compound  symmetry  theory  result  observed
SnSi2O5  P21/c  HSE06  theoretical minimum direct band gap 4.61 eV; bandgap calculated with spin–orbit coupling (SOC) 4.43 eV; density ρ 2.67 g cm⁻³; ΔE vs. competing phases 37 meV/atom  -
CaAs2O6  P-31m  SCAN  theoretical minimum direct band gap 4.70 eV; bandgap calculated with spin–orbit coupling (SOC) 4.38 eV  -
LiMn2As  P-4m2  r2SCAN  enthalpy of formation -0.19 eV per atom  -
Cs2Ba4NiZn4Si29  I-4  r2SCAN  cell volume per atom 21.4 A^3/atom  -
(0001)-oriented Na3AgY4CdF18 surface  P3  r2SCAN  surface energy γ 0.76 J m⁻²  -
rhombohedral KNbO3  R3m  HSE06  enthalpy of formation -2.60 eV per atom  KNbO3 (orthorhombic perovskite, Amm2): formation enthalpy -1336 kJ/mol (powder, 298 K, oxide melt solution calorimetry with thermochemical cycle)
MnF2  Fm-3m  r²SCAN+U  cell volume per atom 11.5 A^3/atom  MnF2 (P42/mnm): volume 13.11 Å³/atom (diffraction)
chalcopyrite CuBS2  -  HSE06+D3  theoretical minimum direct band gap 2.65 eV; density ρ 4.20 g cm⁻³; ΔE vs. competing phases -93 meV/atom  band gap 3.61 eV (powder, UV-Vis diffuse reflectance)